Simulation summary

Crystal & Symmetry & System & experiment & Theory & Remark & Result \\
\hline
orthorhombic MgGeN2 & Pna21 & Bi substituting for Mg, 1 in 8 & MgGeN2 (Pna21): band gap 4.28 eV (film, optical transmittance) & r²SCAN+rVV10 & - & calculated largest energy gap near the Fermi level 1.157 eV; calculated HOMO-LUMO gap 0.679 eV \\
PdTeO₃ & P2₁/m, #11 & substitutional H on the O site (H_O) (3-fold site), 1-in-18 replacement & - & HSE & - & calculated largest energy gap near the Fermi level 1.504 eV; calculated HOMO-LUMO gap 1.504 eV; M_tot per cell 1 μB; maximum atom-resolved spin moment 0.441 μB \\
Sc₂YN₃ & Pmmn, #59 & substitutional C on the N site (C_N) (next to 4 Sc and 2 Y), dopant: C, 2.78% & - & DD-r²SCANH & doubtful: the run may have ended in a false, metastable or unconverged electronic or spin state & calculated largest energy gap near the Fermi level 0.544 eV; calculated HOMO-LUMO gap 0.000 eV; M_tot per cell 0.500 μB; maximum atom-resolved spin moment 0.132 μB \\
TaAlBa₂O₆ & R3̄m, #166 & substitutional Zn on the Al site (Zn_Al) (site 1 of 2), 1-in-4 replacement & - & r²SCAN & - & calculated largest energy gap near the Fermi level 3.851 eV; calculated HOMO-LUMO gap 0.000 eV \\
ordered Mg₀.₂₅Cd₀.₁₂₅Zn₀.₆₂₅O & P3m1, #156 & neutral Zn on the Mg site (Zn_Mg) (site 1 of 2), 48-atom simulation cell & - & MS-PBEl & - & calculated largest energy gap near the Fermi level 0.561 eV; calculated HOMO-LUMO gap 0.561 eV \\
GaAl7P8 & P3m1 & - & - & SCAN+rVV10 & - & calculated largest energy gap near the Fermi level 2.012 eV; calculated HOMO-LUMO gap 2.012 eV \\
RuYKH₆ & F4̄3m, #216 & neutral interstitial O atom (Oᵢ), 36-atom simulation cell & - & HSE & - & calculated largest energy gap near the Fermi level 3.395 eV; calculated HOMO-LUMO gap 3.395 eV \\
chalcopyrite SnZnP₂ & - & substitutional Br on the P site (Br_P), dopant: Br, 5% & SnZnP2 (chalcopyrite, I-42d): band gap 1.45 eV (300 K, direct, undoped) & HSE & - & calculated largest energy gap near the Fermi level 1.032 eV; calculated HOMO-LUMO gap 1.032 eV \\
InZn₃CuS₅ & P1, #1 & - & - & HSE & - & calculated largest energy gap near the Fermi level 2.186 eV; calculated HOMO-LUMO gap 2.186 eV \\
2H-MoS₂ & - & substitutional Si on the S site (Si_S), 1-in-16 replacement & - & HSE06+D3(BJ) & - & calculated largest energy gap near the Fermi level 0.393 eV; calculated HOMO-LUMO gap 0.393 eV \\
chalcopyrite InCuS₂ & I4̄2d, #122 & substitutional Rh on the In site (Rh_In), 1-in-8 replacement & undoped InCuS2 (chalcopyrite, I-42d): band gap 1.5 eV (298 K) & TASK & - & calculated largest energy gap near the Fermi level 0.297 eV; calculated HOMO-LUMO gap 0.000 eV \\
Hf2SnS2Se4 & P3m1 & As substituting for Se (site 2 of 4), 1 in 16 & - & DSH & - & calculated largest energy gap near the Fermi level 0.561 eV; calculated HOMO-LUMO gap 0.000 eV \\
MnCaCsCl₆ & C2, #5 & neutral Cl self-interstitial (Clᵢ), 27-atom simulation cell & - & HSE & doubtful & calculated largest energy gap near the Fermi level 1.420 eV \\
CaH2O2 & P-3m1 & neutral H vacancy, 70-atom cell & - & DD-r²SCANH & doubtful & calculated largest energy gap near the Fermi level 6.388 eV \\
ordered Mg₀.₅Zn₀.₅O & Pmm2, #25 & - & Mg0.5Zn0.5O (alloy): band gap 4.5 eV (film, metastable solid solution) & vdW-DF-cx & - & calculated largest energy gap near the Fermi level 1.855 eV; calculated HOMO-LUMO gap 1.855 eV \\
Sr2ZnO3 & Pnma & Hg substituting for Zn, 1 in 8 & - & HSE & - & calculated largest energy gap near the Fermi level 3.713 eV; calculated HOMO-LUMO gap 3.713 eV \\